First-principles data

compound & space group & system & method & remark & result & expt. \\
\hline
halite (sodium chloride) & - & - & WC & - & calculated smallest direct gap 5.069 eV & band gap 9.1 eV \\
GaAl3N4 & #215 & ε_biax = +1% in the (001) plane & PET-OMAD-S (machine-learned potential) & - & energy relative to the unstrained cell 1.805 meV/atom; mean in-plane stress, positive in tension 2.624 GPa & - \\
alpha-Sn & Fd-3m & - & GGA-PBE & - & density 5.347 g/cm³; mean distance to the nearest neighbour 2.882 Å; lattice constant a 6.656 Å; mean distance from the Sn site to its 4 nearest neighbours 2.882 Å & density 5.765 g/cm³ (gray tin), a = 6.46 Å (diamond, gray tin) \\
titanium orthosilicate (TiSiO4) & #109 & ε_biax = -0.75% in the (100) plane & GGA-PBE & - & volume 9 Å³ per atom & - \\
laffittite (AgHgAsS3) & - & ε_biax = +0.5% in the (001) plane & HSE06@PBE & - & calculated band gap 2.0 eV & unstrained AgHgAsS3 (Cc): band gap 1.9 eV (powder) \\
AgGaS2 & P-4m2 & - & LDA & - & calculated band gap 0.4 eV & AgGaS2 (I-42d): band gap 2.75 eV (298 K) \\
SrSnS3 & #160 & - & GGA-PBE & - & lattice constant a 4.074 Å; lattice constant c 25.75 Å; density 4.071 g/cm³; mean distance to the nearest neighbour 2.764 Å; shortest distance from Sn to its first shell of neighbours 2.660 Å; longest distance from Sn to its first shell of neighbours 2.864 Å & - \\
InAl2N3 & #9 & ε_biax = +0.75% in the (010) plane & GGA-PBEsol & - & volume 12 Å³ per atom & - \\
Ta3Ti & Cmmm & - & GGA-PBEsol & - & density of states within about 0.2 eV of the Fermi level 1.669 states/eV per atom; mean Fermi velocity 3.326 10⁵ m/s & - \\
TiGePTe2 & - & 2D sheet, -1% in-plane biaxial strain & GGA-PBEsol & without LO-TO splitting & highest zone-center phonon frequency 300 cm⁻¹ & - \\
GaInPSb & #25 & ε_biax = +2% in the (001) plane & GGA-PBE & - & lowest optical phonon at the zone centre (negative if imaginary) 57.12 cm⁻¹ & - \\
Ga3NSb2 & #44 & - & GGA-PBE & - & lowest optical phonon at the zone centre (negative if imaginary) 49.76 cm⁻¹ & - \\
CdHgTe2 & #26 & uniaxial strain ∥ [100]: +3.6% & r²SCAN & - & longest distance from Cd to its first shell of neighbours 2.862 Å; mean transverse strain -1.271 % & - \\
YBaCuFeO5 & #99 & - & r²SCAN & - & net magnetic moment 0.5 μB per atom & - \\
In3Al3N4Sb2 & #156 & - & PBE+D3(BJ) & - & density 5.946 g/cm³; mean distance to the nearest neighbour 2.209 Å; lattice constant a 3.199 Å; lattice constant c 22.84 Å; mean distance from the Sb site to its first shell of neighbours 3.042 Å & - \\
hcp cadmium & - & - & LDA & - & volume 20 Å³ per atom & volume 21.59 Å³/atom (diffraction) \\
Mg4Te3Se & #215 & - & r²SCAN & - & mean electron effective mass 0.23 electron masses & - \\
SnSi2CGe2 & #119 & ε_biax = +0.8% in the (001) plane & rev-vdW-DF2 & doubtful & density of states within about 0.2 eV of the Fermi level 0.300 states/eV per atom & - \\
Ge5Si3C2 & #160 & biaxially strained by +3% in the (0001) plane, cell otherwise fixed & GGA-PBE & - & density of states within about 0.2 eV of the Fermi level 0.083 states/eV per atom & - \\
SnZr2CGe2 & #119 & - & r²SCAN & - & density of states within about 0.2 eV of the Fermi level 0.381 states/eV per atom & - \\
LaAlSc2O6 & #123 & - & SevenNet-0 (machine-learned potential) & - & lowest optical phonon at the zone centre (negative if imaginary) -280.6 cm⁻¹ & - \\
TaNbN2 & P-6m2 & +3.6% shear strain between [1-100] and [0001] & r²SCAN & - & density of states within about 0.2 eV of the Fermi level 0.170 states/eV per atom; mean Fermi velocity 4.625 10⁵ m/s & - \\
MgCdS2 & R-3m & +1.5% biaxial strain in the (0001) plane & LDA & - & volume 19 Å³ per atom & - \\
NbVC2 & #166 & - & r²SCAN & - & volume 10 Å³ per atom & - \\
TiIr3O8 & C2/m & - & GGA-PBEsol & - & calculated band gap 0.0 eV & - \\
NaEuCd2 & #123 & - & SevenNet-l3i5 (machine-learned potential) & without LO-TO splitting & highest zone-center phonon frequency 115 cm⁻¹ & - \\
ZrO2 & Pca21 & -2.4% uniaxial strain along [100] & GGA-PBEsol & - & energy relative to the unstrained cell 6.312 meV/atom; uniaxial stress, positive in tension -7.584 GPa & - \\
hexagonal close-packed ruthenium & - & biaxially strained by +2% in the (0001) plane, cell otherwise fixed & GGA-PBE & - & calculated band gap 0.0 eV & unstrained Ru (P63/mmc): band gap 0 eV (a metal, no gap) \\
titanium disulfide (TiS2) & #164 & - & GGA-PBE & - & density of states within about 0.2 eV of the Fermi level 0.179 states/eV per atom; mean Fermi velocity 3.359 10⁵ m/s & - \\
Ga2AlSb3 & #12 & - & r²SCAN & - & shortest distance from Sb to its first shell of neighbours 2.850 Å; longest distance from Sb to its first shell of neighbours 3.225 Å & - \\
V2CSi & #166 & biaxially strained by +2.25% in the (0001) plane, cell otherwise fixed & PW91 & - & mean Fermi velocity 2.879 10⁵ m/s & - \\
Al2AsSb & #156 & cell parameters taken from Ga2AsSb & MACE-MPA-0 (machine-learned potential) & without LO-TO splitting & highest zone-center phonon frequency 319 cm⁻¹ & - \\